Calculations on CaLa(O2)2F in Cm, no. 8 with r²SCAN yield a computed bandgap of 3.96 eV. Calculations on germanium arsenide in Pbam, no. 55 (temperature: 300) with r²SCAN yield a r2SCAN-BTE phonon thermal conductivity at 300 K, maximised over all directions of 35.51 W/m-K, an average LTC at 300 K excluding isotope scattering, from r2SCAN Boltzmann transport calculations of 16.74 W/m-K, a τ_4ph⁻¹/τ_tot⁻¹ for heat-carrying modes (r2SCAN-BTE, T = 300 K) of 6.7 %, a mean free path above which phonons carry half of the heat at 300 K (Boltzmann transport, r²SCAN) of 186.7 nm, a r2SCAN phonon thermal conductivity in the a direction at 300 K from Boltzmann transport theory of 4.98 W/m-K and a component of the lattice thermal conductivity tensor along b at 300 K (DFT-r2SCAN, BTE) of 7.37 W/m-K. Calculations on Cs2PbGe in P-42c, no. 112 with r²SCANh yield a total magnetic moment per atom of 0.00 μ_B/atom. Calculations on the (131) facet of FeCoB in Fmmm, no. 69 with r²SCAN yield a surface energy of 2.64 J/m2. With r²SCAN, we obtain for YAgO2 in R-3m a ρ of 6.67 g/cc, a signed distance to the hull of all other phases (positive above) of 136 meV per atom and a cohesive energy of 5.51 eV atom⁻¹. Calculations on double perovskite Ba2MgWO6 in Fm-3m with r²SCANh yield a formation enthalpy of -3.00 eV atom⁻¹. Calculations on ZrSnO4 in Pmn2_1, no. 31 (temperature: 300, grain: 20) with r²SCAN yield a c-axis lattice thermal conductivity at 300 K from the Boltzmann transport equation with r2SCAN of 20.54 W/m-K. With r²SCAN, we obtain for CdGa2SiP4 in I-42m, no. 121 a signed distance to the hull of all other phases (positive above) of 13 meV per atom. With r²SCAN, we obtain for TlAu3Ga2O6 in P6_3/mcm, no. 193 a computed bandgap of 0.00 eV. With r²SCAN, we obtain for hexagonal rhenium diboride in P6_3/mmc, no. 194 a shear modulus of elasticity of 292 GPa and a Young modulus of 686 GPa. Experiment gives it a shear modulus of 276 GPa (polycrystal, 300 K, resonant ultrasound spectroscopy) and a Young's modulus of 642 GPa (polycrystal, 300 K, resonant ultrasound spectroscopy). With Meep, on r²SCAN, we obtain for HfTa3Ge4As3Se in P4mm, no. 99 a WGP extinction ratio at 365 nm of 55.8 dB and a wire-grid polarizer transmittance at 365 nm of 59 %. With r²SCAN, we obtain for ScAlSe3 in R3m, no. 160 (carriers: electrons, per-atom: 0.1) a r2SCAN superconducting transition temperature at a doping of 0.1 electrons per atom of 1.1 K, a r2SCAN-based critical temperature for superconductivity in anisotropic theory under n-type doping of 0.1 electrons per atom of 1.1 K, a r2SCAN electron-phonon coupling constant λ at a doping of 0.1 electrons per atom of 0.48 and a logarithmic average phonon frequency ω_log at a doping of 0.1 electrons per atom in r2SCAN of 11.3 meV. With a learned potential, on a structure that the potential relaxed and DFT didn't, we obtain for CaOs4B4 in I4_1/acd, no. 142 a volume after relaxation with a machine-learning interatomic potential instead of DFT of 11.68 Å³ per atom, a formation energy from a machine-learning potential on its own relaxed structure without DFT relaxation of -0.136 eV atom⁻¹ and a MLIP energy above competing phases (MLIP-relaxed structure, no DFT relaxation) of 101 meV per atom. With G0W0@r²SCAN, with spin-orbit coupling where it matters, at 300 K, we obtain for Ga2GeSe in Pna2_1, no. 33 (start: r²SCAN, carriers: electrons) a G0W0 electron density-of-states effective mass of 0.07 m_0. With r²SCAN, we obtain for Co2P in Pnma a mean atomic volume of 10.6 Å³ per atom. Experiment gives Co2P (Pnma) a volume of 10.92 Å³/atom (diffraction). With r²SCAN, we obtain for HfTaCo2SnBi in P-4m2, no. 115 a K_0 of 156 GPa.